Calculated properties

[GGA-PBEsol] lithium aluminum hexafluoride (C2): volume = 9.7 Å³ per atom
[r²SCAN+rVV10] sodium hexachlorohafnate (P212121): volume = 25.5 Å³ per atom
[r²SCAN+rVV10] ZrHfCl6 (P-31m): volume = 25.9 Å³ per atom
[r²SCAN+rVV10] barium dibromide (Amm2): volume = 33.5 Å³ per atom; vs experimental value: BaBr2 (Pnma): volume = 33.90 Å³/atom (diffraction)
[r²SCAN] PbSrS2 (R-3m): volume = 27.3 Å³ per atom
[r²SCAN+rVV10] MgRb2GeCl6 (Pmc21): volume = 26.6 Å³ per atom
[r²SCAN+rVV10] IrKTe2 (P-3m1): volume = 27.7 Å³ per atom
[r²SCAN] PdSeS (Cc): volume = 19.7 Å³ per atom
[r²SCAN] CuZrGeAs (P4/nmm): volume = 16.6 Å³ per atom
[r²SCAN+rVV10] Na2Ti3O7 (P21/m): volume = 11.9 Å³ per atom; vs experimental value: volume = 12.16 Å³/atom (diffraction)
[r²SCAN+rVV10] BiNaCs2 (P63/mmc): volume = 46.5 Å³ per atom
[r²SCAN+rVV10] YCCl (C2/m): volume = 20.0 Å³ per atom